First-principles data

## BaMn(SeO4)2 (space group P321)
r2SCAN results
highest magnetic moment on any atom: 4.20 Bohr magnetons
saturation magnetization: 0.00 T
energy change from FM to the most stable non-FM ordering: -3 meV per magnetic atom

## CuHgGaI6 (space group C2)
r²SCAN+rVV10 results
ρ_calc: 4.86 g cm⁻³
ΔE vs. competing phases: 32 meV per atom
cohesive energy: 2.23 eV per atom

## IrTeBr (space group P63mc)
HSE06 results
calculated E_gap: 2.2 eV

## LiSr3SbO6 (space group R-3c)
r2SCAN results
ρ_calc: 5.23 g cm⁻³
ΔE vs. competing phases: -52 meV per atom
cohesive energy: 5.03 eV per atom

## La2Ni2O5 (space group C2/c)
r2SCAN results
E_f: -2.5 eV per atom

## ErRh2Cd (space group Fm-3m), element: H
r2SCAN results
remark: 4f levels left out
calculated E_g (H-filled): 0.00 eV

## K4Ni3F12 (space group I41/amd)
r²SCAN+U results
magnetization M: 0.0 Bohr magnetons per atom

## CoSO4 (space group I-4)
r²SCAN+U results
volume per atom: 15 Å³/atom
experimental value: CoSO4 (Pnma): volume = 11.45 Å³/atom (diffraction)

## U3ZrN4Te2 (space group P4/mmm)
r2SCAN results
magnetization M: 0.6 Bohr magnetons per atom

## Cs2CrSnCl6 (space group C2/c)
r²SCAN+U+rVV10 results
E_f: -1.7 eV per atom

## D03 YMg3 (space group Fm-3m)
PBEsol results
E_f: -0.1 eV per atom

## ilmenite-type ZnGeO3
HSE06 results
calculated smallest direct band-gap energy E_g,dir: 4.62 eV

## Sc2Co3RuSi4 (space group P-4m2)
r2SCAN results
volume per atom: 14 Å³/atom

## CsBF4 (space group I41/amd)
r2SCAN results
magnetization M: 0.0 Bohr magnetons per atom

## LaMn7O12 (space group Im-3), transition: Curie
PBE force theorem results
Curie-Weiss temperature Θ_CW from force-theorem exchange parameters: -233 K

## Ni5O8 (space group R-3m)
r2SCAN results
volume per atom: 10 Å³/atom

## TaFeSi (space group Pnma), non-spin-polarized
r2SCAN results
volume per atom: 13 Å³/atom

## KTaS3 (space group P21/m)
r²SCAN+rVV10 results
E_f: -1.3 eV per atom

## LiMnNiSi (space group P4/nmm)
r2SCAN results
highest magnetic moment on any atom: 3.54 Bohr magnetons
saturation magnetization: 0.00 T
Fermi-level spin polarization magnitude: 0.0 %
energy change from FM to the most stable non-FM ordering: -120 meV per magnetic atom

## TeCl (space group C2/m)
HSE06 results
calculated smallest direct band-gap energy E_g,dir: 1.64 eV

## Rb2Zn3Ga3As6 (space group R32)
PBEsol results
calculated E_gap: 0.0 eV

## C4H8S2 (space group P-1)
r²SCAN+rVV10 results
calculated E_gap: 3.8 eV

## Li2BaSrH6 (space group Fm-3m)
r2SCAN results
E_f: -0.6 eV per atom

## BaAu2SiS4 (space group I-42m)
HSE06 results
calculated smallest direct band-gap energy E_g,dir: 1.78 eV
ρ_calc: 6.23 g cm⁻³
ΔE vs. competing phases: 123 meV per atom

## La2Mn2GaGe3 (space group I-4m2)
r2SCAN results
ΔE vs. competing phases: 14 meV per atom
total density of states (TDOS) at E_F: 0.36 per eV per atom

## Sr4MnTe5 (space group R-3m)
r2SCAN results
ρ_calc: 4.95 g cm⁻³
ΔE vs. competing phases: 59 meV per atom
cohesive energy: 3.87 eV per atom

## arsenopyrite-type RhSb2
HSE06 results
calculated smallest direct band-gap energy E_g,dir: 0.26 eV

## Ba3Y2UO9 (space group P63/mmc)
r2SCAN results
volume per atom: 17 Å³/atom

## NaSr3TaAs4 (space group R3m)
PBE results
calculated smallest direct band-gap energy E_g,dir: 0.98 eV

## Li3GaH6 (space group R-3)
r2SCAN results
ρ_calc: 1.83 g cm⁻³
ΔE vs. competing phases: 77 meV per atom
cohesive energy: 2.37 eV per atom

## LaNiO3 (space group R-3c), species: O2, start: crystal
r²SCAN+U results
O2 release energy: 1.99 eV per molecule
weight fraction released as O2 in the first step: 3.3 %

## Ni9H (space group P-3m1)
r2SCAN results
remark: the magnetic order is undecided
highest magnetic moment on any atom: 0.84 Bohr magnetons
saturation magnetization: 0.72 T
Fermi-level spin polarization magnitude: 72 %
energy change from FM to the most stable non-FM ordering: 1 meV per magnetic atom